DFT results

formula, space group, system, theory, remark, E_vac − E_VBM [eV], observed
cubic dimagnesium stannide, -, "(111) slab, 7.9 Å thin film", r2SCAN, -, 3.58, -
aluminium orthophosphate, P2₁, "(001) slab, 13.4 Å thin film", PBEsol, -, 7.84, -
Ge₄H, -, "sheet, H → F in the outermost H layer", revPBE+D3(BJ), -, 7.14, -
indium(II) telluride, I4/mcm, "(101) slab, 8.1 Å thin film", PBE, -, 4.22, -
ZnSrNF, P4/nmm, "(100) slab, 7.3 Å thin film", PBE, -, 4.55, -
W₂MoSe₃Te₃, -, sheet, PBE, doubtful, 5.31, -
AgYTe₂, P4̄2₁m, "(100) slab, 17.3 Å thin film", PBE, -, 5.22, -
Sb₄SSeTe₄, C2/m, "sheet, 1 ML", PBE+D3(BJ), -, 4.89, -
tungsten(IV) sulfide, P6₃/mmc, "sheet, 1 ML", PBE+D3(BJ), -, 5.69, "WS2 (R3m): ionisation energy = 5.74 eV (film, 1 layer)"
aluminium arsenide, -, "(110) slab, 22.3 Å thin film", PBE+D3(BJ), -, 5.32, AlAs (F-43m): ionisation energy = 6 eV
Ga2AlAs2Sb, Pmn21, "(100) surface, 6.2 Å film", PBEsol, -, 4.99, -
2H-stannic sulfide, P3̄m1, "sheet, 5-layer stack", revPBE+D3(BJ), -, 6.52, "SnS2 (P-3m1): ionisation energy = 6.44 eV (single crystal, 300 K, slight surface contamination, possible band bending, XPS)"